Crystal	Space group	System	Method	Remark	Result	measured
tetragonal CuPt3	P4/mmm, #123	-	MACE-MPA-0 (machine-learned potential)	-	formation enthalpy -0.08 eV atom⁻¹	-
trigonal AlGeTe3	P-31m, #162	-	rVV10	-	volume 30.8 Å^3/atom	-
rhombohedral ScY3C2	R-3m, #166	-	SCAN	-	electronic density of states near the Fermi level (within about 0.4 eV) 0.704 states/eV per atom	-
tetragonal ZnCdMg2Se4	I-42m, #121	-	PBEsol	-	mean high-frequency relative permittivity 5.984; static refractive index n(0) averaged over directions 2.446; birefringence Δn (ne − no) -0.041	-
tetragonal MnCs2I5Br	I4mm, #107	-	PET-OMat-S (machine-learned potential)	-	bulk modulus B0 7 GPa	-
rhombohedral Pb3BeSTe3	R3m, #160	-	PBEsol	-	directionally averaged hole effective mass (harmonic mean) 0.335 m₀; arithmetic mean of the Voigt and Reuss shear moduli 6.92 GPa; Young's modulus (Voigt–Reuss–Hill average) 19.44 GPa; elastic tensor component C11 45.25 GPa; elastic tensor component C12 26.69 GPa	-
tetragonal PdCs2Br4	I4/mmm, #139	-	r2SCAN-L	-	volume 42.0 Å^3/atom	-
trigonal Zn3HgCd2S6	P3m1, #156	+1% (10-10) biaxial strain	r2SCAN	-	theoretical direct band gap 1.191 eV	-
cubic In4ZnMgO8	F-43m, #216	uniaxially strained by -1.5% along [111]	r2SCAN	-	frequency of the lowest Γ-point optical mode (negative values denote imaginary frequencies) 80.77 cm^-1; Tr(κL)/3 at 300 K 18.79 W m⁻¹ K⁻¹; κph(300 K) perpendicular to the c axis 18.81 W m⁻¹ K⁻¹; phonon thermal conductivity along the c-axis at 300 K 18.75 W m⁻¹ K⁻¹; mean κ_lat of the monoisotopic crystal at T = 300 K 18.90 W m⁻¹ K⁻¹	-
tetragonal Zn3BeTe4	I-42m, #121	-	HSE06	-	theoretical direct band gap 2.716 eV	-
monoclinic AlGaZnS2O2	C2, #5	+2% (001) biaxial strain	MACE-MPA-0 (machine-learned potential)	-	frequency of the lowest Γ-point optical mode (negative values denote imaginary frequencies) 68.53 cm^-1	-
hexagonal NbW3C4	P-6m2, #187	-	PET-OMat-S (machine-learned potential)	-	volume 10.8 Å^3/atom	-
Ga2SbTe4	I4/m	-	LDA	-	electronic density of states near the Fermi level (within about 0.4 eV) 0.529 states/eV per atom	-
Ga3AlP2Sb2	Cmm2	+4.5% uniaxial strain along [001]	HSE06	-	theoretical direct band gap 0.824 eV; strain energy Es 12.91 meV per atom; uniaxial tensile stress (negative in compression) 3.888 GPa	-
Sc3TaO7	C2221	-	r2SCAN	-	frequency of the lowest Γ-point optical mode (negative values denote imaginary frequencies) -59.32 cm^-1; mean high-frequency relative permittivity 4.689; static refractive index n(0) averaged over directions 2.166	-
cubic IrKCs2Br6	Fm-3m, #225	-	PET-OMAD-S (machine-learned potential)	-	arithmetic mean of the Voigt and Reuss shear moduli 7.87 GPa; Young's modulus (Voigt–Reuss–Hill average) 20.66 GPa; elastic tensor component C11 41.53 GPa; elastic tensor component C12 6.89 GPa; elastic tensor component C44 4.34 GPa; Hill-averaged Poisson ratio 0.313	-
trigonal AlInPAs	P3m1, #156	uniaxial ε_[1-100] = -4.5%, ε⊥ = 0	r2SCAN	-	theoretical direct band gap 1.721 eV	-
BaPtGa3	I4mm	-	PBEsol	-	electronic density of states near the Fermi level (within about 0.2 eV) 0.487 states/eV per atom; arithmetic mean of the Voigt and Reuss shear moduli 31.05 GPa; Young's modulus (Voigt–Reuss–Hill average) 81.48 GPa; elastic tensor component C11 111.1 GPa; elastic tensor component C12 36.12 GPa; elastic tensor component C13 61.49 GPa	-
monoclinic Bi2Ni	C2/m, #12	under 0.5 GPa pressure	SG4	-	volume 22.6 Å^3/atom	-
tetragonal Zn2ZrAg	P4/mmm, #123	-	vdW-DF-cx	doubtful: it includes the strain energy of another functional's geometry	formation enthalpy -0.21 eV atom⁻¹	-
SrZrAu2	P4/mmm	-	PBEsol	-	volume 22.8 Å^3/atom	-
monoclinic RuAsSe	P2_1/c, #14	-	HSE06	without LO-TO splitting	highest optical phonon frequency at Γ 327 cm^-1	-
monoclinic GaScN2	Cm, #8	-	HSE06	-	a 11.39 Å; cell length b 3.384 Å; c lattice constant 6.069 Å; D_calc 4.751 g cm⁻³; avg. NN distance rNN 1.978 Å; interaxial angle β in the conventional cell 121.5 °	-
rhombohedral ScAs3Te6	R3m, #160	-	r2SCAN+D3(BJ)	-	volume 28.4 Å^3/atom	-
rhombohedral Ga3PtTa2	R-3m, #166	at the lattice parameters of Ta2PtCu3	WC	-	electronic density of states near the Fermi level (within about 0.2 eV) 0.346 states/eV per atom	-
orthorhombic Mo5Nb	Cmmm, #65	-	r2SCAN+SOC	-	volume 16.0 Å^3/atom	-
orthorhombic RuB2	-	-	PET-OMat-S (machine-learned potential)	-	volume 9.0 Å^3/atom	volume = 8.97 Å³/atom (diffraction)
monoclinic InTlCs2Te2	Pm, #6	-	HSE06	-	volume 46.7 Å^3/atom	-
orthorhombic SnZnAg2S2Se2	Fmm2, #42	-	r2SCAN	doubtful: the gap is so narrow that the bands may be inverted	directionally averaged hole effective mass (harmonic mean) 0.167 m₀	-
RuPSe	P21/c	at 12 GPa	optPBE-vdW	-	volume 15.8 Å^3/atom	-
tetragonal Hg3CdTe4	I-42m, #121	under +4.5% shear between [001] and [110]	PBEsol+D3(BJ)	-	strain energy Es 4.091 meV per atom; shear stress component 0.874 GPa	-
Li2Ba2ZrS5	C2/m	+1% biaxial strain in the (001) plane, other dimensions held	PBEsol	without LO-TO splitting	highest optical phonon frequency at Γ 441 cm^-1	-